Calculations on neutral Ge_As in tetragonal BaPd2GeAs [I4/mmm] (cell size N_atoms = 30) with r²SCAN+rVV10 yield an electronic density of states near the Fermi level (within about 0.4 eV) of 0.432 states/eV per atom. Experimentally, Zr2Co (I4/mcm) has a formation enthalpy of -79.19 kJ/mol, or -0.2736 eV/atom (298 K, direct synthesis calorimetry). With r²SCAN, we obtain for tetragonal Zr2Co [I4/mcm] a formation energy from the elements of -0.2 eV/atom. Calculations on the (100) surface of LaPt2ZnSi [P4/nmm] (6.3 Å film) with r²SCAN+SOC (remark: doubtful: it includes the strain energy of another functional's geometry) yield a specific surface energy of 1.2 J/m². With HSE, we obtain for LaRuSbO6 [P312] (remark: doubtful) a m_e* of 1.96 m0. Calculations on Bi_Sn in trigonal Pb2SnSe2Te [P3m1] (1 of 4 replaced) with HSE yield a calculated width of the largest electronic gap close to E_F of 0.333 eV and a calculated electronic gap between occupied and empty levels of 0.000 eV. Calculations on monoclinic Sr4Cu2Al3 [C2/m] with GGA-PBEsol yield a min. internuclear distance of 2.509 Å. With HSEsol, we obtain for monoclinic Cs4IrS4 [C2/m] (remark: not the ground state) a maximum site-projected spin moment of 1.427 μB. With r²SCAN+D3(BJ), we obtain for triclinic SeS7 [P1] an average volume per atom of 25 A^3/atom.